LDA predicts that triclinic HgSe2Zn in P1 has a calculated gap between filled and empty levels of 0.079 eV.

SCAN predicts that the neutral As vacancy (V_{As}) in triclinic AsBa2GaO in P-1 (cell size N_atoms = 30) has a net spin moment of the cell of 1 μB and a largest spin moment on one atom of 0.074 μB.

r2SCAN predicts that tetragonal GePd3 in I4/mcm has a lattice constant a of 5.445 Å and a lattice constant c of 8.032 Å.

HSE06 predicts that a P substitutional on O (P_{O}) (next to 2 Ca and 3 In) in orthorhombic CaIn2O4 in Cmcm (substituted fraction x = 1/16) (remark: doubtful) has a calculated widest gap near the Fermi level of 1.018 eV. Experimentally, undoped CaIn2O4 (orthorhombic, Pnma) has a band gap of 3.88 eV (powder, diffuse reflectance).